Calculations on Ge2SnTiO6 (P4mm, tetragonal) with PBEsol (remark: without LO-TO splitting) yield a highest zone-center phonon of 868 cm-1. With SevenNet-l3i5 (machine-learned potential), we obtain for Mg2Hg3Se5 (Imm2) (remark: without LO-TO splitting) a highest zone-center phonon of 262 cm-1. With PET-OMat-S (machine-learned potential), we obtain for Ba2LaSbO6 (R-3) (-2% biaxial strain in the (0001) plane) (remark: without LO-TO splitting) a highest zone-center phonon of 704 cm-1. Calculations on Ag9In2Sn (P2/m, monoclinic) with MACE-MPA-0 (machine-learned potential) (remark: without LO-TO splitting) yield a highest zone-center phonon of 128 cm-1. With r2SCAN, we obtain for Ga4PAs2Sb (P3m1, trigonal) (remark: without LO-TO splitting) a highest zone-center phonon of 360 cm-1. With MACE-MPA-0 (machine-learned potential), we obtain for Ga5PAs4 (I-4m2, tetragonal) (remark: without LO-TO splitting) a highest zone-center phonon of 335 cm-1. Measurements on unstrained BP (zinc blende, F-43m) find a highest zone-centre phonon of 794 cm⁻¹ (300 K, Raman scattering). With PBEsol, we obtain for cubic boron monophosphide (-1.5% (111) biaxial strain) (remark: without LO-TO splitting) a highest zone-center phonon of 838 cm-1. With MACE-MPA-0 (machine-learned potential), we obtain for LuAg (Pm-3m) (remark: without LO-TO splitting) a highest zone-center phonon of 91 cm-1. Calculations on a freestanding sheet of VSSe with PET-OMat-S (machine-learned potential) (remark: without LO-TO splitting) yield a highest zone-center phonon of 381 cm-1. Measurements on BiNbO4 (Pnna) find a highest zone-centre phonon of 894 cm⁻¹ (powder, Raman scattering at room temperature). With SevenNet-l3i5 (machine-learned potential), we obtain for bismuth orthoniobate (Cmmm, orthorhombic) (remark: without LO-TO splitting) a highest zone-center phonon of 708 cm-1. Calculations on MgZn2O3 (P3m1, trigonal) ((0001) plane strained biaxially by +1.5%, remaining dimensions unchanged) with PET-MAD-S 1.6 (machine-learned potential) (remark: without LO-TO splitting) yield a highest zone-center phonon of 583 cm-1. With LDA, we obtain for Tl2TeCl6 (Fm-3m) (+2% uniaxial strain along [001], other dimensions held) (remark: without LO-TO splitting) a highest zone-center phonon of 305 cm-1. With PBEsol, we obtain for K3Br2I (P-6m2, hexagonal) (with the lattice vectors of Tl3Br2I) (remark: without LO-TO splitting) a highest zone-center phonon of 157 cm-1. Calculations on ZrSiTe (P4/nmm) (+0.5% biaxial strain in the (100) plane) with r²SCAN+rVV10 (remark: without LO-TO splitting) yield a highest zone-center phonon of 341 cm-1. With rev-vdW-DF2, we obtain for CdSnO2 (P4mm) (at 2 GPa) (remark: without LO-TO splitting) a highest zone-center phonon of 466 cm-1. In the lab, unstrained KNiF3 (Pm-3m) shows a highest zone-centre phonon of 448 cm⁻¹ (at room temperature, by infrared reflectivity). Calculations on cubic perovskite potassium trifluoronickelate (Pm-3m, cubic) (+0.75% (001) biaxial strain) with PBEsol+U (remark: not the ground state; without LO-TO splitting) yield a highest zone-center phonon of 479 cm-1.